Computed values

DD-PBE0+SOC gives a neutral Hg-on-Mg antisite defect in MgHgZn₂Te₄ [P3m1] (32 atoms per supercell) a theoretical largest energy gap near the Fermi level of 0.829 eV and a theoretical E_gap (HOMO-LUMO) of 0.829 eV.

r²SCAN gives Ni₃Si₄(001) surface [C2/m] (thickness t = 9.0 Å) an electronic density of states near the Fermi level (within about 0.2 eV) of 0.249 states/eV per atom.

rMS-RPBEl predicts that TaAu [P4/mmm] has a volume of 17 Å³/atom.

optPBE-vdW predicts that TiNi₂Ga [P4/mmm] (remark: doubtful: it includes the strain energy of another functional's geometry) has a formation enthalpy of -0.4 eV/atom. Experimentally, TiNi2Ga (Fm-3m) has a formation enthalpy of -170 kJ/mol (give or take 0.023, by high-temperature direct reaction calorimetry).

PBEsol+DMFT gives a neutral Ir vacancy in MgIr4NiGa2 [P4/mmm] (32-atom cell) a largest lasting magnetic moment of any d shell in the paramagnetic regime of 0.323 Bohr magnetons and an instantaneous d-shell moment (maximum over sites) of 1.086 Bohr magnetons.

r2SCAN+rVV10 predicts that F incorporated on the O sublattice in MoOCl₄ [I4] (1 out of 4) (remark: doubtful: the cell's symmetry or starting geometry may have kept it from a lower structure) has a theoretical E_gap (HOMO-LUMO) of 0.000 eV.

r2SCAN+SOC predicts that a neutral Al interstitial in Sc₂Ga₅Al [Pbam] (supercell size: 32 atoms, reference: pure elements) (remark: doubtful: it includes the strain energy of another functional's geometry) has a defect formation enthalpy ΔHf of 2.2 eV.

BLYP predicts that a neutral Pd-on-Sn antisite defect (site 2 of 3) in Sr₂PdCu₃Sn₄ [P4̄m2] (supercell size: 30 atoms, reference: pure elements) (remark: doubtful: it includes the strain energy of another functional's geometry) has a defect formation enthalpy ΔHf of -0.9 eV.

r²SCAN predicts that Al incorporated on the Pt sublattice in L12 Pt₃Ag (1 out of 24) has a ΔE_sub of -2.0 eV.

PET-OMat-S (machine-learned potential) gives K₂CdSnS₄ [I4̄2m] a volume of 27 Å³/atom.

PBEsol+DMFT gives the (10-10) surface of IrCo [P-3m1] (4.6 Å film) a largest lasting magnetic moment of any d shell in the paramagnetic regime of 1.128 Bohr magnetons, an instantaneous d-shell moment (maximum over sites) of 1.741 Bohr magnetons and a QP mass enhancement of 2.372.

PET-OMat-S (machine-learned potential) predicts that Sc₃AgZn₈ [P3m1] has a formation enthalpy of -0.3 eV/atom.

r²SCAN gives AgGaSO [I212121] a hole effective mass (harmonic mean over directions) of 0.614 m₀ and an excess enthalpy over a mechanical mixture of I4̄2d AgGaS₂ and I4̄2d AgGaO₂ of 16.43 meV/atom.

GGA-PBEsol predicts that CaIrGaSn(010) surface [Cmc2₁] (thickness t = 10.5 Å) has a specific surface energy of 0.8 J m⁻².

HSE03 gives the (100) surface of CrCo3 [I4/mmm] (3.5 Å film) a theoretical band gap of 0.0 eV.

r²SCAN predicts that a neutral O monovacancy (site 5 of 5) in Sr₃CaFe₄O₁₂ [Amm2] (supercell size: 40 atoms, reference: pure elements) has a defect formation enthalpy ΔHf of 1.7 eV.

AM05 gives Ba₆Zn₆Ge₃Sn₂Si [P6̄2m] (remark: doubtful: it includes the strain energy of another functional's geometry) a formation enthalpy of -0.5 eV/atom.

HSE predicts that Ag incorporated on the Au sublattice in La₂Ni₄AuSb₃ [P4̄m2] (1 out of 4) has an electronic density of states near the Fermi level (within about 0.4 eV) of 0.350 states/eV per atom.

MS-B86bl gives a neutral Pb-on-Te antisite defect in Pb₂STe [R3̄m] (supercell size: 32 atoms, reference: pure elements) (remark: doubtful: it includes the strain energy of another functional's geometry) a defect formation enthalpy ΔHf of 2.3 eV.

r²SCAN predicts that KUF₆(112̄0) surface [R3̄] (thickness t = 7.7 Å) has a specific surface energy of 0.1 J m⁻².

DFT-LDA gives the (010) surface of SrMg5In6 [Cmmm] (21.2 Å film) (remark: doubtful: it includes the strain energy of another functional's geometry) a specific surface energy of 0.8 J m⁻².

HISS predicts that Al₃B₂As₅(100) surface [Imm2] (thickness t = 5.6 Å) has a theoretical minimum direct band gap of 0.942 eV.

r²SCAN predicts that Y3LuS4Te2 [C2] has a B0 of 51 GPa.

PET-OMat-S (machine-learned potential) predicts that Bi incorporated on the Ge sublattice in chalcopyrite CdGeAs₂ (1 out of 10) has a ΔE_sub of 1.0 eV.